DFT results

Q: What does hybrid DFT (HSE06) give for CrO (P42/mmc)?
A: The theoretical band gap is 3.11 eV.

Q: What does hybrid DFT (HSE06) give for O12Sn3SrTi4 (Amm2) (at 4 GPa)?
A: The theoretical band gap is 2.09 eV.

Task: estimate the DFT-PBEsol result for AgAlGeS4 (C2) (remark: doubtful: it relaxed to a cell whose proportions differ from the given one's by over 8%).
Answer: theoretical band gap 1.42 eV

Q: What does DFT (r2SCAN) give for CuLaOS (P4/nmm) (on the lattice of LaCuOSe)?
A: The theoretical band gap is 1.92 eV.
In the lab, unstrained CuLaOS (P4/nmm) shows a band gap of 3.1 eV.

Q: What does TM give for Au2InMn (Fm-3m)?
A: The theoretical band gap is 0.00 eV.

Task: estimate the hybrid DFT (HSE06) result for BaNiO3 (P63mc).
Answer: theoretical band gap 3.15 eV

Task: estimate the HISS+SOC result for Ge6PbSi5 (P3m1) (at 0.5 GPa).
Answer: theoretical band gap 0.00 eV

Task: estimate the rVV10 result for VS3 (Cmcm) (remark: not the ground state; doubtful: a missing or small moment may come from starting with too little spin, or none).
Answer: theoretical band gap 0.00 eV